Calculated properties

Al₂ScPd₂ (#12) / PBEsol / lowest optical phonon at the zone centre (negative if imaginary): 89.96 cm⁻¹ / electron-phonon coupling constant λ: 0.513 / electrons' mean free path at 300 K: 5.215 nm
V₈Se₃S (#107) / r2SCAN+D3(BJ) / density of states within about 0.4 eV of the Fermi level: 0.730 states/eV per atom / highest zone-centre vibration of the computed cell: 371.9 cm⁻¹ / energy of mixing from V2S and V2Se in the P4/nmm structure: 1.191 meV/atom
Ti2MoCu6 (P6/mmm) / PET-MAD-S 1.6 (machine-learned potential) / elastic constant C44: 21.83 GPa / Poisson's ratio (Hill average): 0.346 / longitudinal speed of sound in a polycrystal: 5.078 km/s / transverse speed of sound in a polycrystal: 2.465 km/s / elastic Debye temperature: 351.1 K
Ga₂Al₂BAs₅ (#160), +1% (101̄0) biaxial strain / HSE06 / calculated band gap: 0.76 eV
NiO (#166) / PBEsol+U / net magnetic moment: 0.00 μB/atom
CaAgAl4Ge2 (R-3m) / PET-OMat-S (machine-learned potential) (remark: without LO-TO splitting) / highest zone-center phonon frequency: 283 cm-1
Mg₂SeTe (#122), +2.4% (001) biaxial strain / vdW-DF-cx / volume: 30.7 Å³/atom
CuAgB₂S₄ (#82), -1.2% (100) biaxial strain / PET-OMat-S+D3(BJ) (machine-learned potential) (remark: without LO-TO splitting) / highest zone-center phonon frequency: 674 cm-1
SrMoIr (P4/nmm) / r2SCAN / density of states within about 0.2 eV of the Fermi level: 0.813 states/eV per atom / Drude plasma energy (mean over directions): 3.593 eV / Drude plasma energy (in the basal plane): 4.257 eV / Drude plasma energy (along c): 1.579 eV / resistivity times mean free path, ρλ (mean over directions): 14.93 10⁻¹⁶ Ω m² / resistivity times mean free path, ρλ (in the basal plane): 10.55 10⁻¹⁶ Ω m²
ZnScTlSSe₃ (#1) / PBEsol / volume: 26.1 Å³/atom
Zr3O2S (P63/mmc) / r2SCAN / density: 6.734 g/cm³ / mean distance to the nearest neighbour: 2.352 Å / lattice constant a: 3.362 Å / lattice constant c: 17.02 Å / mean distance from the O site to its 6 nearest neighbours: 2.310 Å
BeGa₂SiN₄ (#121) / r2SCAN / hole mass (harmonic mean over directions): 0.560 m_e
FrAg₃S₂ (#12) / BEEF-vdW / volume: 35.1 Å³/atom
Ta₃Si₄ (#139) / HSE06 / volume: 15.1 Å³/atom
Ge2SSeTe2 (P3m1), on the lattice of Hf2SSeTe2 / HSE06 / calculated band gap: 0.00 eV
Al₃B₂As₅ (#44), +3% (100) biaxial strain / PBE0 / calculated band gap: 1.86 eV
YWN₃ (#6), -1.2% (001) biaxial strain / PBEsol / energy relative to the unstrained cell: 3.679 meV/atom / mean in-plane stress, positive in tension: -3.246 GPa
A15 V₃Ga, ε_biax = +3% in the (001) plane, all other strains zero / PBEsol (remark: without LO-TO splitting) / highest zone-center phonon frequency: 241 cm-1
monoclinic SiAs (C2/m), at 1.5 GPa / rVV10 (remark: without LO-TO splitting) / highest zone-center phonon frequency: 497 cm-1
V₂Cu₃Ir₃ (#187) / PBEsol / volume: 12.8 Å³/atom
PbGe₃Si (#44), -1.5% uniaxial deformation along [010] / HSE06 / volume: 25.2 Å³/atom
ZnSnSb₂ (#122) / HSE06 / calculated band gap: 0.48 eV; vs experiment: band gap 0.4 eV
Sc3Co (P63/mmc) / r2SCAN+rVV10 / volume: 19.0 Å³/atom
YPd (Cmcm), -2.4% uniaxial strain along [010] / OFR2 / density of states within about 0.2 eV of the Fermi level: 0.656 states/eV per atom / mean Fermi velocity: 4.796 10⁵ m/s / energy relative to the unstrained cell: 3.599 meV/atom / uniaxial stress, positive in tension: -2.388 GPa